First-principles data

crystal  space group  system  method  remark  result  observed
tetragonal ordered In0.5Ga0.5BN2  I-42m, No. 121  -0.8% [001] uniaxial strain  HSE06 hybrid DFT  -  theoretical VBM–CBM gap 3.4 eV  -
tetragonal KMg4SbBi2  P4/mmm, No. 123  +2.4% axial strain along [001] at fixed cross-section  DFT (PBEsol)  -  lowest ω_opt(Γ) (< 0 if imaginary) 40.58 cm^-1  -
YNiB2  Amm2  -  PET-OMat-S (machine-learned potential)  -  cell volume per atom 14 Å³ per atom  -
tetragonal HfBaLi2O4  I-42m, No. 121  -  PBEsol+U  -  elastic constant C13 41.78 GPa; elastic constant C33 110.1 GPa; elastic constant C44 18.78 GPa; VRH Poisson's ratio 0.328; polycrystalline longitudinal sound velocity 4.384 km s⁻¹; transverse acoustic velocity v_T in polycrystalline form 2.218 km s⁻¹  -
epsilon-TiO  -  (0001) biaxial strain, ε = +1.5%  r2SCAN meta-GGA  -  theoretical VBM–CBM gap 0.0 eV  -
YZrSb2  R-3m  -  DFT (PBEsol)  -  Debye temperature Θ_D from the average sound velocity 276.3 K  -
hexagonal BP  P6_3/mmc, No. 194  -  DFT-LDA  -  DOS near E_F (about ±0.2 eV) 0.265 states/eV per atom; mean magnitude of the group velocity on the Fermi surface 10.44 10⁵ m/s; total energy per atom referenced to the zinc-blende (B3) structure 1164 meV per atom  -
Sc3VO4Cl4  Fmm2  -  LDA+U  -  max. atomic spin moment m_s 1.920 μ_B  -
tetragonal Sc2SiO5  I4_1/amd, No. 141  -  HISS+SOC  -  theoretical direct band gap 5.575 eV  -
YNiGa2Al4  P4/mmm  -  SCAN+rVV10  -  cell volume per atom 17 Å³ per atom  -
Cs3Rb3ZnHg2Te3  Imm2  -  r2SCAN meta-GGA  -  calculated density 4.855 g/cm³; nearest-neighbor distance averaged over all atoms 3.816 Å; unit-cell parameter a 6.236 Å; b lattice parameter 18.71 Å; c lattice constant 8.821 Å; average bond length from Hg to its 8 closest atoms 3.820 Å  -
rhombohedral PbSn4Si3  R3m, No. 160  -  HSE06 hybrid DFT  without LO-TO splitting  highest phonon wavenumber at q = 0 (without LO–TO splitting) 449 cm^-1  -
rhombohedral MgSrNH  R3m, No. 160  -  r²SCAN-L  -  theoretical VBM–CBM gap 1.7 eV  -
orthorhombic Al3NbTi2  Cmmm, No. 65  -  AM05  -  cell volume per atom 16 Å³ per atom  -
Fe2Pd3Cu  P4/mmm  on the lattice of Fe2Pd3Au  SevenNet-l3i5 (machine-learned potential)  without LO-TO splitting  highest phonon wavenumber at q = 0 (without LO–TO splitting) 346 cm^-1  -
La3YBi4  Cmmm  -  r²SCAN+SOC  -  DOS near E_F (about ±0.2 eV) 0.139 states/eV per atom  -
rhombohedral Ga3ZnTa2  R-3m, No. 166  -  DFT (PBEsol)  -  B_0 168 GPa  -
CuBC4N4  P-43m  -  PBEsol+DMFT  -  highest long-lived on-site d-electron moment in the paramagnetic (PM) phase 0.006 μ_B; largest instantaneous d-electron local moment 0.348 μ_B  -
hexagonal AlB2  P6/mmm, No. 191  -  DFT (PBEsol)  -  lowest ω_opt(Γ) (< 0 if imaginary) 300.7 cm^-1  -
hexagonal GaAgY  P6_3/mmc, No. 194  -  DFT-LDA  -  heat of formation -0.6 eV/atom  -
AlB2-type MnB2  -  sheared by +3.38% between the [0001] and [11-20] axes  HISS  doubtful: the result may have an error that comes from the set-up or the analysis  max. atomic spin moment m_s 3.863 μ_B  unstrained MnB2 (P6/mmm): ordered moment = 2.6 μB (powder, for Mn, neutron diffraction)
tetragonal ordered Sc0.5In0.5N  P-4m2, No. 115  -  DFT (PBEsol)  -  frequency of the highest optical mode at Γ in the computed cell 622.5 cm^-1; mixing energy relative to InN and ScN in the F-43m structure 6.144 meV per atom  -
Ca4Pd4ZnHg  C2/m  -  optB86b-vdW  doubtful: it includes the strain energy of another functional's geometry  heat of formation -0.7 eV/atom  -
tetragonal PbAu2Ti3  P4/mmm, No. 123  -  DFT (PBEsol)  -  total magnetic moment per atom 0.2 μB per atom  -